Simulation summary

When LaB6 [Pm-3m] (-0.75% uniaxial strain along [001]) is calculated with PBEsol, the near-Fermi-level density of states (DOS, window half-width ≈ 0.2 eV) is 0.125 states/eV per atom, the E(ε) − E(0) is 0.872 meV per atom and the uniaxial stress (tension positive) is -3.701 GPa.

We ran PBEsol on TaNBr [Cmmm] (pressure: 4 GPa) and found that its near-Fermi-level density of states (DOS, window half-width ≈ 0.2 eV) is 0.406 states/eV per atom.

When M'-type YTaO$_{4}$ (biaxial ε$_{∥}$ = +2.4%, (010) plane) is calculated with PET-OMAD-S (machine-learned potential), the atomic volume is 12 A^3/atom. As measured, unstrained YTaO4 (P2/c) has a volume of 12.21 Å³/atom (diffraction).

When SnGeSiN$_{4}$ [Pm] (biaxial ε$_{∥}$ = -1%, (100) plane) is calculated with PBE, the longest Si bond length in the first coordination shell is 1.828 angstrom and the out-of-plane strain ε$_{⊥}$ for the (100) orientation is 0.735 %.

We ran PBEsol on Mo$_{2}$NiCo [P3m1] and found that its calculated band gap is 0.0 eV.

When MnTe [P6$_{3}$/mmc] (+3.38% shear deformation between [0001] and [11$\bar{2}$0]) is calculated with LDA, the average Fermi velocity is 2.812 10⁵ m/s and the maximum spin magnetic moment on a single atom is 3.571 Bohr magnetons. When unstrained MnTe (NiAs type, P63/mmc) is measured, the ordered moment is 5 μB (for Mn).

When SnSi$_{7}$ [Pm] (biaxial ε$_{∥}$ = +0.75%, (100) plane) is calculated with PBE, the a-axis length is 6.515 angstrom, the unit cell dimension b is 3.977 angstrom, the c-axis lattice parameter is 6.905 angstrom, the mass density is 2.926 g/cm^3, the mean distance to the closest neighbouring atom is 2.399 angstrom and the shortest center-to-vertex distance in the Si coordination polyhedron is 2.335 angstrom.

We ran PBE on Ho$_{5}$Co$_{21}$B$_{4}$ [P6/mmm] and found that its formation energy per atom is -0.3 eV/atom.

When Zr2VN3 [C2/m] is calculated with PBEsol, the calculated band gap is 0.0 eV.

We ran PET-OMat-S (machine-learned potential) on TaNb$_{3}$C$_{2}$N$_{2}$ [I4/mmm] (biaxial ε$_{∥}$ = -1%, (001) plane) and found that its atomic volume is 11 A^3/atom.

When LiC [P6$_{3}$/mmc] is calculated with PBEsol+D3(BJ), the average Fermi velocity is 4.557 10⁵ m/s.

When TlMn$_{6}$VO$_{12}$ [C2/m] is calculated with PBE+U, the total magnetic moment per atom is 1.2 Bohr magnetons per atom.

When Mn$_{6}$ZnSnC$_{2}$ [P4/mmm] (+1.2% [100] uniaxial strain) is calculated with MACE-MPA-0 (machine-learned potential), the E(ε) − E(0) is 1.092 meV per atom and the uniaxial stress (tension positive) is 2.420 GPa.

We ran PET-OMAD-S (machine-learned potential) on Mg$_{2}$ZnO$_{3}$ [P$\bar{3}$m1] (-1% [0001] uniaxial strain) and found that its lowest optical-branch frequency at the BZ center (negative for an imaginary mode) is 153.4 cm-1.

We ran PET-OMAD-S (machine-learned potential) on Pt$_{2}$InBi [Pmn2$_{1}$] (remark: doubtful: it relaxed to a cell whose proportions differ from the given one's by over 8%; without LO-TO splitting) and found that its highest-frequency Γ mode without LO–TO splitting is 168 cm-1.

We ran PBE on a 2D slab of PbTiSe$_{3}$ and found that its near-Fermi-level density of states (DOS, window half-width ≈ 0.2 eV) is 0.378 states/eV per atom.